rhombohedral ordered Sc0.5Al0.5N (R-3m) | HSE | calculated minimum direct band gap 3.890 eV
InAlPSb (P3m1) | HSE | calculated minimum direct band gap 0.789 eV
rock-salt PbTe (Fm-3m) | GW (G0W0 from PBE) | calculated minimum direct band gap 1.089 eV; vs experiment: smallest direct gap 0.32 eV (rocksalt, 300 K)
MgZnO2 (I-42d) | HSE06@PBE | calculated minimum direct band gap 3.655 eV; vs experiment: MgZnO2 (alloy, P63mc): band gap 4.5 eV (film)
trigonal Pt3SeS5 (P3m1) | rev-vdW-DF2 (remark: doubtful: the gap is so narrow that the bands may be crossed or inverted) | calculated minimum direct band gap 0.615 eV
monoclinic ordered In0.625Ga0.375Te0.375Se0.625 (Cm), -3% [010] uniaxial strain | PBE+D3(BJ) | calculated minimum direct band gap 0.350 eV
BaSrPb2O6 (Imm2), +1.5% shear strain between [100] and [010] | WC | calculated minimum direct band gap 0.394 eV
tetragonal ordered Hf0.5Ti0.5O2 (P-42_1m), -1% [100] uniaxial strain | B3LYP | calculated minimum direct band gap 4.202 eV